formula	symmetry	system	method	remark	result	measured
NiNb2S6	C2/m	-	HSE06	-	density of states within about 0.4 eV of the Fermi level 0.079 states/eV per atom	-
C15 ZrCr2	Fd-3m	W substituting for Zr, 1 in 8	r2SCAN	doubtful: the average over energy may be far from the value at the Fermi level itself, and can even change the other way	density of states within about 0.4 eV of the Fermi level 0.691 states/eV per atom	-
TiTaSi	P31m	Sb substituting for Si (6-fold site), 1 in 9	r2SCAN	doubtful: the average over energy may be far from the value at the Fermi level itself, and can even change the other way	density of states within about 0.4 eV of the Fermi level 0.757 states/eV per atom	-
eta-Mn3N2	I4/mmm, tetragonal	-	r2SCAN+rVV10	-	density of states within about 0.4 eV of the Fermi level 0.328 states/eV per atom; largest spin moment on one atom 3.475 μB	ordered moment 3.4 μB (for Mn, 11 K, neutron powder diffraction)
rock-salt InP	-	Au at the In position, 1 out of 27	LDA (VWN)	doubtful	density of states within about 0.4 eV of the Fermi level 0.444 states/eV per atom	-
IrRh3Al12	Imm2, orthorhombic	-	SOGGA11	-	density of states within about 0.4 eV of the Fermi level 0.212 states/eV per atom; energy of mixing from IrAl3 and RhAl3 in the P63/mmc structure 1.717 meV/atom	-
YbPtGe	Pnma, orthorhombic	-	r2SCAN	doubtful	density of states within about 0.4 eV of the Fermi level 3.710 states/eV per atom	-
La4PdAg3	P4/mmm	-	r2SCAN-L	-	density of states within about 0.4 eV of the Fermi level 1.030 states/eV per atom	-
Rh2AgSi	P4/mmm, tetragonal	-	HSE06	-	density of states within about 0.4 eV of the Fermi level 0.330 states/eV per atom	-
Ca2RhPt3Si4	C222	As substituting for Si (site 3 of 3), 1 in 12	HISS	-	density of states within about 0.4 eV of the Fermi level 0.274 states/eV per atom	-
HfPd14Al	P4/mmm, tetragonal	neutral vacancy on the Pd sublattice (site 5 of 5), 32 atoms/cell	HSE06	-	density of states within about 0.4 eV of the Fermi level 0.566 states/eV per atom	-
Ba2SrIn	P4mm, tetragonal	Cs at the Ba position (12-fold site), 1 out of 16	PBEsol	-	density of states within about 0.4 eV of the Fermi level 1.171 states/eV per atom	-